Computed values

With DFT-r2SCAN, we obtain for TaTiGeSi3 [C2] a density of 7.300 g/cm³, a mean distance to the nearest neighbour of 2.553 Å, a lattice constant a of 4.841 Å, a lattice constant b of 8.397 Å, a lattice constant c of 4.942 Å and a β of the conventional cell of 119.1 °.
Calculations on CsScO2 [P63/mmc] with TASK yield an electron effective mass of 0.45 electron masses.
Calculations on CdAs2 [I4122] with DFT-HSE06 yield a calculated band gap of 0.94 eV. Measurements on it find a band gap of 0.99 eV (300 K, optical absorption).
Calculations on GaAl2PAs2 [I-4m2] with DFT-r2SCAN yield a hole mass (harmonic mean over directions) of 0.266 m_e.
With MACE-MPA-0 (machine-learned potential), we obtain for Cs3La3Te2S4 [P1] a shear modulus (Hill average) of 11.68 GPa, a Young's modulus (Hill average) of 30.67 GPa, a highest zone-centre vibration of the computed cell of 215.3 cm⁻¹, an energy of mixing from CsLaTe2 and CsLaS2 in the R3m structure of 27.62 meV/atom, a Poisson's ratio (Hill average) of 0.314 and a longitudinal speed of sound in a polycrystal of 3.111 km/s.
With DFT-r2SCAN, we obtain for La2Ni8SiGe [Immm] (remark: without LO-TO splitting) a highest zone-center phonon of 346 cm⁻¹.
With DFT-PBEsol, we obtain for Ru2W2CN [I-4m2] a density of states within about 0.2 eV of the Fermi level of 0.843 states/eV per atom, a Drude plasma energy (mean over directions) of 4.702 eV, a Drude plasma energy (in the basal plane) of 5.165 eV, a Drude plasma energy (along c) of 3.603 eV, a resistivity times mean free path, ρλ (mean over directions) of 8.050 10⁻¹⁶ Ω m² and a resistivity times mean free path, ρλ (in the basal plane) of 6.701 10⁻¹⁶ Ω m².
With DFT-PBEsol, we obtain for AlInSbBi [Pmm2] (-2.4% (010) biaxial strain, out-of-plane dimension fixed) an energy relative to the unstrained cell of 12.77 meV/atom and a mean in-plane stress, positive in tension of -2.700 GPa.
Calculations on Sr2SnO2SeS [Cm] ((100)-plane biaxial strain: -1%) with DFT-r2SCAN yield a volume of 20.5 Å³ per atom.
Calculations on TiWCN [I41md] with PET-OMat-S (machine-learned potential) (remark: without LO-TO splitting) yield a highest zone-center phonon of 680 cm⁻¹.
With HISS, we obtain for BeCd2ZnSe4 [R3m] (at the lattice parameters of BeCd2ZnS4) a calculated smallest direct gap of 2.624 eV.
With DFT (LDA), we obtain for Li2MgZnAs2 [P-4m2] (1 + 1 superlattice) (remark: doubtful: it includes the strain energy of another functional's geometry) a formation energy of -0.61 eV per atom.
Calculations on ordered Cs0.75Rb1.25Se [Pm] with HISS+SOC yield an electron effective mass of 0.31 electron masses.
Calculations on Pb2Cd2SSe3 [Pm] with DFT-r2SCAN yield a formation energy of -0.66 eV per atom.
Calculations on Ta4Si3GeS4 [I-42m] with SCAN yield a calculated band gap of 0.00 eV.
With r²SCAN+SOC, we obtain for SrPdAuAg [I-4m2] a formation energy of -0.35 eV per atom.
With PBEsol+D3, we obtain for AuCuHgSiS4 [I-4] a volume of 19.6 Å³ per atom.
With DFT-PBEsol, we obtain for ZnHf2In3 [P2/m] a calculated band gap of 0.00 eV.
Calculations on AlNbO4 [I41md] with DFT-HSE06 yield a lattice constant a of 6.457 Å, a lattice constant c of 5.894 Å, a density of 4.970 g/cm³, a mean distance to the nearest neighbour of 1.888 Å and a mean distance from Nb to its 6 nearest neighbours of 1.977 Å.
Calculations on RuAl2 [Fddd] ([010] axis strained by +1.5%, remaining dimensions unchanged) with evGW0@r²SCAN yield a calculated band gap of 1.08 eV. As measured, unstrained RuAl2 (Fddd) has a band gap of 0.3 eV (polycrystal, 95% dense, Arrhenius fit of resistivity above 500 K).
Calculations on BaSrCuGa [R3m] with DFT-PBEsol yield a lowest optical phonon at the zone centre (negative if imaginary) of 60.18 cm⁻¹, a resistivity from phonons at 300 K (in the basal plane) of 73.76 μΩ cm, a resistivity from phonons at 300 K (along c) of 82.95 μΩ cm, an electron-phonon coupling constant λ of 0.318 and an electrons' mean free path at 300 K of 5.393 nm.
Calculations on VFe3Se4 [P-43m] with DFT-PBEsol yield a magnetic moment of 1.11 μB per atom.
Calculations on ZnPb4SSe4 [Imm2] with DFT (LDA) yield a formation energy of -0.52 eV per atom.
Calculations on Sn2SSe [R-3m] with DFT-r2SCAN yield a volume of 25.8 Å³ per atom.
Calculations on BaMgAg2V2O8 [P-3] (ε_[1-100] = +2.25%, uniaxial) with HSE06+BSE yield a binding energy of the lowest direct exciton of 0.948 eV, an energy of the lowest bright exciton of 3.737 eV and a refractive index at 589 nm with excitons of 2.164.
With DFT (LDA), we obtain for Lu2Mn3NiSi4 [C222] (remark: doubtful: it includes the strain energy of another functional's geometry) a formation energy of -0.66 eV per atom.
With DFT (LDA), we obtain for LiLaScCd [F-43m] a density of states within about 0.2 eV of the Fermi level of 1.482 states/eV per atom and a mean Fermi velocity of 2.097 10⁵ m/s.
Calculations on ZnAg [I41/amd] with PBEsol+D3(BJ) yield a density of states within about 0.2 eV of the Fermi level of 0.172 states/eV per atom and a mean Fermi velocity of 12.94 10⁵ m/s.
Calculations on LiRbHgTe [F-43m] with DFT-PBEsol yield an electron effective mass of 0.34 electron masses.
With DFT-PBEsol, we obtain for CaHgZnS3 [P3m1] a formation energy of -0.88 eV per atom.
Calculations on VWMo2Si8 [P4/mmm] with HISS yield a calculated band gap of 0.00 eV.
With DFT-PBEsol, we obtain for Y2O2Te [I4/mmm] (-0.8% uniaxial strain along [100]) a volume of 18.5 Å³ per atom.